Calculated properties

We ran r²SCAN+D4 on Hf3TeSe5 (P31m) (remark: without LO-TO splitting) and found that its highest zone-center phonon is 215 cm⁻¹.
We ran DFT-r2SCAN on TiTaO4 (P21/c) and found that its formation energy is -3.14 eV per atom.
When Ca2FePdH6 (Fm-3m) (temperature: 600, doping: 21) is calculated with r²SCAN with spin-orbit coupling, the conductivity mass with 10²¹ electrons per cm³ at 600 K is 0.99 mₑ, the peak power factor with electrons at 600 K for 10 fs is 37.8 μW/(cm K²), the peak power factor with electrons at 600 K for 10 fs along the best axis is 37.8 μW/(cm K²), the conductivity mass with 10²¹ holes per cm³ at 600 K is 0.77 mₑ, the peak power factor with holes at 600 K for 10 fs is 125.4 μW/(cm K²) and the peak power factor with holes at 600 K for 10 fs along the best axis is 125.4 μW/(cm K²).
When Sr3LaCuMn2O9 (Cm) is calculated with r²SCAN+U, the volume is 12.9 Å³ per atom.
When Cu2Ta4O11 (P21/m) is calculated with r²SCAN+U, the shear modulus is 58.8 GPa and the Young's modulus is 160 GPa.
We ran DFT-r2SCAN on YMgScS4 (Imma) and found that its bulk modulus is 70 GPa.
When SnSiSe4 (I-42m) is calculated with DFT-r2SCAN, the electronic permittivity by r2SCAN is 6.63.
We ran r²SCAN+rVV10 on the (100) surface of Tl2Ag2TeS (P21/m) (remark: perhaps lowered by a distortion) and found that its surface energy is 0.44 J/m².
We ran DFT-r2SCAN on BaHfN2 (P4/nmm) and found that its volume is 17.9 Å³ per atom.
When SrB4O7 (strontium tetraborate) (Pmn21) is calculated with DFT-HSE06, the computed band gap is 9.22 eV. When it is measured, the optical gap is 10.33 eV (orthorhombic Pmn21, optical absorption edge).
When MgCdGeO4 (Pnma) is calculated with DFT-HSE06, the formation energy is -1.92 eV per atom.
We ran DFT-HSE06 on Th3Ni3Sb4 (I-43d) and found that its computed least direct gap is 1.19 eV and its computed band gap with spin-orbit coupling is 0.90 eV.
When the (010) BaYAlTiO6 surface (Cm) is calculated with DFT-r2SCAN, the surface energy is 1.40 J/m².
When tetragonal thallium indium diselenide (temperature: 300) is calculated with Boltzmann equation in r²SCAN+rVV10, the mean lattice thermal conductivity at 300 K by the Boltzmann equation in r2SCAN is 0.75 W/(m K), the lattice thermal conductivity in its worst direction at 300 K by the Boltzmann equation in r2SCAN is 0.38 W/(m K), the ratio of the best direction's lattice thermal conductivity to the worst's at 300 K by the Boltzmann equation in r2SCAN is 3.96, the mean width of the phonons, as a share of their frequency, at 300 K by the Boltzmann equation in r2SCAN is 6.12 % and the share of the lattice thermal conductivity that is tunnelling between modes at 300 K by the Boltzmann equation in r2SCAN is 11.63 %.
When La8Ga2Ti2O19 (Pm) is calculated with DFT-HSE06 (remark: without LO-TO splitting), the highest zone-center phonon is 819 cm⁻¹.
When TiNb4MoSn2 (Pm) is calculated with DFT-r2SCAN, the volume is 18.1 Å³ per atom.